compound & space group & case & method & remark & result & observed \\
\hline
monoclinic BiSbSeTe₂ & C2/m & ordered C2/m structure with 56% unlike-atom pairs & PBE+D3 & - & average volume per atom 32.4 A^3/atom & - \\
alpha-quartz SiO2 & P3121 & -1% biaxial strain in the (0001) plane & PBE+D3(BJ) & - & computed minimum direct energy gap 6.195 eV & unstrained SiO2 (P42/mnm): optical gap 8.75 eV (single crystal, 290 K, optical absorption threshold) \\
rhombohedral MnCo₃PbSn₃ & R3 & - & optB88-vdW & - & computed band gap Eg 0.00 eV & - \\
rhombohedral Fe₃CoNi & R3m & at a pressure of 1.5 GPa & DFT-PBEsol & - & spin polarization P close to the Fermi level 6.17 %; max. atomic spin moment ms 2.172 Bohr magnetons & - \\
monoclinic Ag₂SnHfO₄ & Cm & - & rev-vdW-DF2 & - & computed band gap Eg 0.00 eV & - \\
HfCl3 & P63/mcm & at 2 GPa & PBE+D3(BJ) & doubtful & electronic DOS in a window of about ±0.2 eV centered on the Fermi energy 0.350 states/eV per atom & - \\
monoclinic Cd₂SSe & C2/m & ε_biax = -0.75% in the (100) plane & WC & - & computed band gap Eg 0.00 eV & - \\
scheelite-type HfGeO₄ & - & - & DFT-r2SCAN & - & cell parameter a 4.847 Å; lattice parameter c 10.48 Å; crystallographic density Dx 8.503 g/cm³; average distance from each atom to its closest neighbor 1.833 Å; d_min(Hf–first shell) 2.119 Å; distance from hafnium to the furthest atom in its first coordination sphere 2.248 Å & a = 4.849 Å (scheelite, X-ray diffraction) \\
monoclinic ScIn₃N₄ & Cm & (001) biaxial strain, ε∥ = +2.4%, ε⊥ = 0 & DFT-PBEsol & doubtful & directional harmonic mean hole mass ⟨1/mh*⟩⁻¹ 0.306 mₑ; strain-induced change in total energy 15.46 meV atom⁻¹ & - \\
monoclinic Pt₃PdGeSi₃ & Pm & ε_biax = -1.5% in the (010) plane & DFT-PBEsol & - & average volume per atom 15.1 A^3/atom & - \\
tetragonal KLaSn₂O₆ & P4/mmm & - & DFT-PBE & - & compression modulus 141 GPa & - \\
tetragonal RbBiZr₂O₆ & P4/mmm & - & DFT-PBEsol & - & computed minimum direct energy gap 2.506 eV & - \\
cubic Ag₂S & Pn3̄m & - & GW (G0W0 from PBE) & - & computed band gap Eg 2.69 eV & Ag2S (α, P21/c): band gap 0.9 eV (bulk, approximate value) \\
Nb₂CAl MAX phase & P6₃/mmc & - & DFT-PBEsol & - & electronic DOS in a window of about ±0.2 eV centered on the Fermi energy 0.396 states/eV per atom & - \\
Co2Pd & P-3m1 & +1.5% uniaxial strain along [0001] & DFT-PBE & - & cell parameter a 2.620 Å; lattice parameter c 6.396 Å; crystallographic density Dx 9.795 g/cm³; average distance from each atom to its closest neighbor 2.502 Å; d_min(Pd–first shell) 2.620 Å; distance from palladium to the furthest atom in its first coordination sphere 2.702 Å & - \\
Heusler FeCo2Ge & Fm-3m & - & DFT-r2SCAN & doubtful & electronic DOS in a window of about ±0.2 eV centered on the Fermi energy 0.153 states/eV per atom; spin polarization P close to the Fermi level 96.96 % & - \\